Within DD-r2SCANH, tetragonal cadmium sulfide (CdS) in P42/mnm, tetragonal is found to have a calculated bandgap of 2.88 eV. Experimentally, CdS (P63mc) has a band gap of 2.42 eV (bulk).
Rh in P63/mmc (+2% biaxial strain in the (0001) plane) was studied in HSE06, where its calculated bandgap equals 0.00 eV. Experiment gives unstrained Rh (phase not stated) a band gap of 0 eV (a metal, no gap).
Within LDA, trigonal MoS6TaZr in P3m1, trigonal is found to have a calculated bandgap of 0.00 eV.
tetragonal BrSTb in P4/nmm, tetragonal was studied in PBEsol+U, where its calculated bandgap equals 0.54 eV.
Within HISS+SOC, trigonal SSe3SnTa in P3m1, trigonal is found to have a calculated bandgap of 0.00 eV.
Within HISS, Ti2Se3 in R-3c (remark: doubtful) is found to have a calculated bandgap of 1.47 eV.
triclinic lithium niobate (LiNbO3) in P-1, triclinic was studied in PBEsol, where its calculated bandgap equals 3.60 eV. Experiment gives LiNbO3 (trigonal, R3c) a band gap of 4.0 eV.
Within r2SCAN+D3(BJ), orthorhombic AgHSe in Aem2, orthorhombic (+3% biaxial strain in the (100) plane) is found to have a calculated bandgap of 1.53 eV.
Within DD-r2SCANH, MgCdGe2P4 in I-4 is found to have a calculated bandgap of 2.19 eV.
Within HISS, tetragonal Co2PdPt5 in I4/mmm, tetragonal (+2.4% uniaxial strain along [001], other dimensions held) is found to have a calculated bandgap of 0.00 eV.
tetragonal O6ScSr2Ta in P4/mmm, tetragonal was studied in ωB97X, where its calculated bandgap equals 9.60 eV.
Within SCAN, tetragonal AgPd5 in P4/mmm, tetragonal is found to have a calculated bandgap of 0.00 eV.
Within HSE06, hexagonal HgPbSSe in P63mc, hexagonal is found to have a calculated bandgap of 1.13 eV.
CdHfN2 in I41/amd was studied in WC, where its calculated bandgap equals 0.66 eV.
Within HSE06, Al6N5P in P31m (-2.4% biaxial strain in the (0001) plane) is found to have a calculated bandgap of 4.53 eV.
Cd3Zn3S2Te4 in Cm (+1.5% biaxial strain in the (001) plane, other dimensions held) was studied in LC-ωPBE, where its calculated bandgap equals 5.87 eV.
tetragonal CuHf2Sn in P4/mmm, tetragonal was studied in HSE12s, where its calculated bandgap equals 0.00 eV.
tetragonal ordered In0.5Al0.5N in I-42d, tetragonal was studied in HSE06, where its calculated bandgap equals 2.55 eV. In the lab, In0.5Al0.5N (alloy, wurtzite, P63mc) shows an optical gap of 2.56 eV (film, sputtered on sapphire, degenerate n-type 10^20-10^21 cm-3, Burstein-Moss shifted).
Heusler AlCo2Ta was studied in WC, where its calculated bandgap equals 0.00 eV.
Within LAK, hexagonal calcium monophosphide (CaP) in P-6m2, hexagonal is found to have a calculated bandgap of 0.94 eV.
Fe3Si in Fm-3m (-3.6% uniaxial strain along [110], other dimensions held) was studied in HSE06, where its calculated bandgap equals 0.00 eV. In the lab, unstrained Fe3Si (Fm-3m) shows a band gap of 0 eV (metallic, no gap).
tetragonal ordered ZnS0.25Se0.25Te0.5 in I-42m, tetragonal was studied in MS2, where its calculated bandgap equals 1.24 eV.
Within optB88-vdW, monoclinic ordered GaTe0.5Se0.5 in Pm, monoclinic is found to have a calculated bandgap of 0.32 eV. Experimentally, GaTe0.5Se0.5 (alloy, monoclinic, C2/m) has a band gap of 1.8 eV (nanostructure, photoluminescence).
Zr4V2C3 in P31m (on the lattice of Nb4V2C3) was studied in mBEEF, where its calculated bandgap equals 0.00 eV.